## Mg4Te3Se (P-43m)
LDA results
formation energy: -0.93 eV/atom

## WTe2, sheet, +1.5% biaxial strain in its plane
LDA results
hole mass (harmonic mean over directions): 0.394 m_e

## MgZn3O4 (Cm), -3% biaxial strain in the (100) plane
PET-OMAD-S (machine-learned potential) results
volume: 11.5 Å³/atom

## Cd2SnGeO6 (R3, rhombohedral)
PBE results
lattice constant a: 5.388 Å
lattice constant c: 15.19 Å
density: 6.681 g/cm³
mean distance to the nearest neighbour: 2.021 Å

## InGe (Pm-3m)
MACE-MPA-0 (machine-learned potential) results
remark: without LO-TO splitting
highest zone-center phonon: 97 cm-1

## Sr2RuSnO6 (I4/m), +1.6% uniaxial strain along [001]
PBEsol results
mean transverse strain: -0.487 %

## ZrTi4N5 (I4/mmm, tetragonal)
r²SCAN results
remark: doubtful: it includes the strain energy of another functional's geometry
formation energy: -1.92 eV/atom

## C15 HfZn2
r²SCAN+SOC results
volume: 16.1 Å³/atom
experiment: volume = 16.34 Å³/atom (diffraction)

## GeSi5N8 (Pm, monoclinic), +0.8% axial strain in the [100] direction
CHGNet 0.3.0 (machine-learned potential) results
volume: 11.0 Å³/atom

## PtS2, sheet
PET-OMat-S (machine-learned potential) results
remark: without LO-TO splitting
highest zone-center phonon: 326 cm-1

## PbCaSn2O6 (P4/mmm), at 16 GPa
LDA results
calculated smallest direct gap: 2.834 eV

## Li3NbTe3S (R3m, rhombohedral)
SevenNet-l3i5 (machine-learned potential) results
volume: 32.7 Å³/atom